V4N3, (100)-cut slab, about 8 Å thick, with niobium in place of the outermost vanadium by optB88-vdW -> work function 4.2 eV
Pt5Zn6 (Immm, #71), neutral V(Zn) center (13-fold site), 33-atom supercell, Zn-rich conditions by MACE-MPA-0 (machine-learned potential) -> formation energy 1.5 eV
ZrMo3S6Te2 (P3m1, #156), neutral V(Mo) center (site 3 of 3), 36 atoms per supercell by rev-vdW-DF2 -> density of states within about 0.4 eV of the Fermi level 0.391 states/eV per atom
Mg2Au3Ag4 (C2/m, #12) by DFT-r2SCAN -> density of states within about 0.4 eV of the Fermi level 0.248 states/eV per atom
pyrochlore lutetium pyrogermanate (Fd-3m, #227) by DFT-r2SCAN (remark: doubtful: two programs disagree under PBEsol) -> density 8.475 g/cm³
AuPd4Sn (Pm, #6) by DFT-HSE06 -> volume 16 Å³/atom
Heusler Co2FeSi, Zr(Co) center, site fraction 1/16 by DFT-r2SCAN -> density of states within about 0.4 eV of the Fermi level 0.301 states/eV per atom, spin polarisation near the Fermi level 16.53 %, net spin moment of the cell 42.99 μB, largest spin moment on one atom 3.122 μB
Ti2N (P-31m) by DFT-HSE06 (remark: doubtful: it includes the strain energy of another functional's geometry) -> formation energy -1.4 eV/atom; vs experiment: Ti2N (P42/mnm): formation enthalpy = -397.4 kJ/mol (handbook value quoted as experimental)